orthorhombic CaBiVO$_5$ (space group Pbca) / r2SCAN / V/N 14.8 A^3/atom; vs observed: volume 14.78 Å³/atom (diffraction)
CeAmCl6 (space group P-6) / r2SCAN+U / V/N 25.9 A^3/atom
cubic Ba$_2$ThIrO$_6$ (space group Fm-3m) / r2SCAN / V/N 15.6 A^3/atom
tetragonal SrVHO$_2$ (space group P4/mmm) / r2SCAN / V/N 11.3 A^3/atom
RbIn(PO4)(OH) (space group P43212) / r2SCAN / V/N 13.9 A^3/atom; vs observed: volume 13.72 Å³/atom (diffraction)
monoclinic K$_5$U$_2$O$_4$F$_9$ (space group C2/c) / r2SCAN / V/N 17.0 A^3/atom
tetragonal ScRhIrSn (space group I-4m2) / r2SCAN / V/N 16.5 A^3/atom
CaSc3S4 (space group Cmmm) / r2SCAN / V/N 18.7 A^3/atom
monoclinic Sc$_3$Pd$_2$Ga$_4$ (space group C2/m) / r2SCAN / V/N 17.3 A^3/atom
orthorhombic Tb$_2$Ru$_3$Si$_5$ (space group Ibam) / r2SCAN / V/N 16.2 A^3/atom
tetragonal BaAu$_4$Al$_4$ (space group I4/m) / r2SCAN / V/N 21.1 A^3/atom
tetragonal VNiZn$_2$ (space group P4mm) / r2SCAN / V/N 12.8 A^3/atom
monoclinic Li$_2$Cu$_2$NpSe$_4$ (space group C2/m) / r2SCAN / V/N 21.0 A^3/atom
hexagonal Mo$_2$Ni$_3$P (space group P6$_3$/mmc) / r2SCAN / V/N 11.8 A^3/atom
monoclinic C$_{17}$H$_{12}$N$_6$O$_3$S$_2$ (space group C2/c) / r2SCAN+rVV10 / V/N 10.7 A^3/atom
orthorhombic TaRuGe (space group Ima2) / r2SCAN / V/N 15.2 A^3/atom